Within HSE06, CsNO2 in Imm2 is found to have an E_form of -0.90 eV atom⁻¹. Measurements on CsNO2 (Pm-3m) find a formation enthalpy of -369.45 kJ/mol (298.15 K). Ni2AuCu in C2/m was studied in r2SCAN, where its spin polarization near EF equals -60.48 % and its max. atomic spin moment ms equals 0.632 Bohr magnetons. Within EAM (force field), MoPd3 in I4/mmm is found to have an isotropic shear modulus μ (Hill approximation) of 31.46 GPa, a Young's modulus (Voigt–Reuss–Hill average) of 88.14 GPa, an elastic modulus C11 of 165.5 GPa, an elastic modulus C12 of 137.9 GPa, an elastic modulus C13 of 139.3 GPa and an elastic modulus C33 of 167.7 GPa. GeO2 in Pnma was studied in HSE06, where its frequency of the lowest Γ-point optical mode (negative values denote imaginary frequencies) equals 62.09 cm^-1. Within PBEsol, TaAuAl in P-62m is found to have a frequency of the lowest Γ-point optical mode (negative values denote imaginary frequencies) of 14.99 cm^-1. ordered ScTe0.5S0.5 in P63/mmc was studied in HSE06, where its N(E) within ~0.2 eV of EF equals 0.240 states/eV per atom, its isotropic shear modulus μ (Hill approximation) equals 50.55 GPa, its Young's modulus (Voigt–Reuss–Hill average) equals 127.5 GPa, its elastic modulus C11 equals 134.4 GPa, its elastic modulus C12 equals 62.96 GPa and its elastic modulus C13 equals 61.34 GPa. Within BLYP, Hf2Zr2CN3 in P4mm is found to have an E_form of -1.55 eV atom⁻¹. Mo3WS12 in P1 was studied in PBEsol, where its volume equals 24.4 A^3/atom. CaScCu2Al2 in P-3m1 was studied in vdW-DF3-opt2, where its volume equals 18.7 A^3/atom. RuIr7 in Fm-3m was studied in BEEF-vdW, where its E_form equals -0.02 eV atom⁻¹. Within N12, Pb5SnTe6 in C2/m is found to have a calculated VBM–CBM gap of 0.52 eV. TiIrCdAl in F-43m was studied in rVV10, where its E_form equals -0.40 eV atom⁻¹. reidite (ZrSiO4) in I41/a (external pressure of 10 GPa) was studied in HSE06, where its calculated VBM–CBM gap equals 6.12 eV. When ZrSiO4 (amorphous) at ambient pressure is measured, the band gap is 6.0 eV. Within CAM-B3LYP, AuPS2 in Cm is found to have a calculated VBM–CBM gap of 3.42 eV. In3BN3P in P3m1 (-2% (11-20) biaxial strain) was studied in r²SCAN+SOC, where its elastic strain energy equals 10.57 meV per atom and its ⟨σ∥⟩ (tension positive) equals -5.762 GPa. Within HSE12, C15 TiCo2 in Fd-3m ((110) in-plane biaxial strain of +3%, no out-of-plane cell relaxation) is found to have a calculated VBM–CBM gap of 0.00 eV. Fr2MnCdBrCl5 in Cm was studied in HSE06, where its mean bond length at the Mn site for 6-fold coordination equals 2.586 angstrom and its mean bond length at the Cd site for 6-fold coordination equals 2.661 angstrom. CdHg2Te3 in Cmc21 was studied in PBEsol, where its volume equals 34.4 A^3/atom. ZrW in Fd-3m was studied in r2SCAN, where its volume equals 18.4 A^3/atom. ordered Ba0.25Ca0.75Ge2 in R32 was studied in HISS, where its calculated VBM–CBM gap equals 0.00 eV. PtAg3 in Pm-3m (external pressure of 2 GPa) was studied in HSE06 (remark: without LO-TO splitting), where its maximum zone-center phonon frequency (no LO-TO splitting) equals 180 cm^-1. Within RPA@r²SCAN, TiZrC in P3m1 is found to have an E_form of -0.61 eV atom⁻¹. HfNbP in P-62m was studied in revTPSS, where its E_form equals -1.00 eV atom⁻¹. Within HSE12, L12 Ni3Sn in Pm-3m (+3% biaxial strain in the (001) plane) is found to have a volume of 12.7 A^3/atom. Measurements on unstrained Ni3Sn (Pm-3m) find a volume of 13.03 Å³/atom (diffraction). Within r2SCAN, BeMgCd2Se4 in P-42m is found to have a low-frequency dielectric constant of 8.9. Within PBEsol, BaSr3Ni4Si4 in I4mm (+1.5% (100) biaxial strain) is found to have a frequency of the lowest Γ-point optical mode (negative values denote imaginary frequencies) of 68.53 cm^-1. Within r2SCAN, AlBAs2 in P-4m2 (-3% biaxial strain in the (100) plane, other dimensions held) is found to have a mean NN distance of 2.193 angstrom, a minimum first-shell distance around As of 2.099 angstrom and a longest center-to-vertex distance in the As coordination polyhedron of 2.362 angstrom. Sn3PtS3Se5 in P3m1 was studied in rVV10, where its volume equals 24.3 A^3/atom. Within HSE06, Ir2Cu2Pt in C2/m is found to have a frequency of the lowest Γ-point optical mode (negative values denote imaginary frequencies) of 44.09 cm^-1. Within optPBE-vdW, Ag3Ga in Pm-3m (remark: without LO-TO splitting) is found to have a maximum zone-center phonon frequency (no LO-TO splitting) of 146 cm^-1. Hf3TiIn in Imm2 was studied in PBEsol, where its N(E) within ~0.4 eV of EF equals 1.134 states/eV per atom, its maximum phonon frequency at Γ (simulation cell) equals 209.8 cm^-1 and its alloy formation enthalpy from the Immm parent compounds Ti4In and Hf4In equals 5.479 meV per atom. SrNiGeN in P4/nmm was studied in r²SCAN+rVV10, where its volume equals 16.1 A^3/atom.